Compound & Symmetry & System & Functional & Volume per atom [A^3/atom] & measured \\
\hline
AgTi$_{2}$Zr & P4/mmm & - & r2SCAN & 18.7 & - \\
LaCsO$_{2}$ & P6$_{3}$/mmc & - & HSE06 & 21.1 & - \\
Al$_{3}$GaAs$_{3}$Sb & Amm2 & - & HSE06 & 24.5 & - \\
Ge$_{2}$Bi$_{2}$S$_{2}$Te$_{3}$ & R3m & - & r2SCAN+rVV10 & 28.3 & - \\
ZrHf$_{3}$Y$_{4}$Sb$_{4}$ & C2/m & - & r2SCAN+rVV10 & 24.8 & - \\
Nb$_{2}$SrO$_{6}$ & C2/m & - & HSE06 & 14.7 & Nb2SrO6 (P21/c): volume = 13.18 Å³/atom (diffraction) \\
PtZnMoTa & Pmmm & - & r2SCAN & 15.4 & - \\
CdAuNi$_{2}$ & P4/mmm & [100] axis strained uniaxially by -1% & LDA & 13.6 & - \\
CsIrS2 & R-3m & - & vdW-DF-cx & 21.8 & - \\
ZnSnF6 & P312 & - & PBEsol+D3(BJ) & 12.5 & ZnSnF6 (R-3): volume = 13.55 Å³/atom (diffraction) \\
PtSbSe & Pmn2$_{1}$ & - & PBEsol & 22.1 & - \\
PdAuIn2 & P4/mmm & - & r2SCAN & 18.7 & - \\
Rh$_{4}$Zr$_{4}$As$_{3}$P & P-43m & - & LDA & 17.7 & - \\
In$_{2}$Ge$_{2}$Ga$_{2}$TeSe$_{5}$ & Amm2 & - & r2SCAN & 24.0 & - \\
CdScCsF$_{6}$ & P312 & - & r2SCAN & 20.4 & - \\
Zn$_{2}$MgPbSe$_{2}$Te$_{2}$ & Cm & - & r2SCAN & 27.5 & - \\